{"compound": "Hg₅Se₃Te₂", "space_group": "Imm2, No. 44", "method": "PET-OMAD-S+D3(BJ) (machine-learned potential)", "mean atomic volume [Å^3/atom]": 30}
{"compound": "Ni6CoPt", "space_group": "P-6m2", "method": "GGA-PBEsol", "mean atomic volume [Å^3/atom]": 11}
{"compound": "RhTeBr", "space_group": "R3m", "method": "r²SCAN+rVV10", "mean atomic volume [Å^3/atom]": 25}
{"compound": "Mg₄SiGe", "space_group": "P4/mmm, No. 123", "method": "r2SCAN meta-GGA", "mean atomic volume [Å^3/atom]": 21}
{"compound": "CeMg", "space_group": "Pm3̄m, No. 221", "method": "PET-OMat-S (machine-learned potential)", "mean atomic volume [Å^3/atom]": 28, "measured": "volume = 29.61 Å³/atom (diffraction)"}
{"compound": "L12 AgCu3", "space_group": "Pm-3m", "method": "EAM (force field)", "mean atomic volume [Å^3/atom]": 13}
{"compound": "Ta₃SiGe₅", "space_group": "C2, No. 5", "method": "PET-OMat-S (machine-learned potential)", "mean atomic volume [Å^3/atom]": 16}
{"compound": "AgF₂", "space_group": "I4/mcm, No. 140", "method": "vdW-DF-cx", "mean atomic volume [Å^3/atom]": 14, "measured": "AgF2 (Pbca): volume = 13.59 Å³/atom (diffraction)"}
{"compound": "AlGaAg₂O₄", "space_group": "I4̄, No. 82", "method": "HSE06 hybrid DFT", "mean atomic volume [Å^3/atom]": 13}
{"compound": "AuBa₃", "space_group": "R3̄m, No. 166", "method": "r²SCAN+D4+SOC", "mean atomic volume [Å^3/atom]": 54}
{"compound": "Pt₆Ni₂Sr₄Si₇Ge", "space_group": "I4̄2m, No. 121", "method": "GGA-PBEsol", "mean atomic volume [Å^3/atom]": 18}
{"compound": "GeSc₂Te₄", "space_group": "I4̄, No. 82", "method": "PET-MAD-S 1.6 (machine-learned potential)", "mean atomic volume [Å^3/atom]": 38}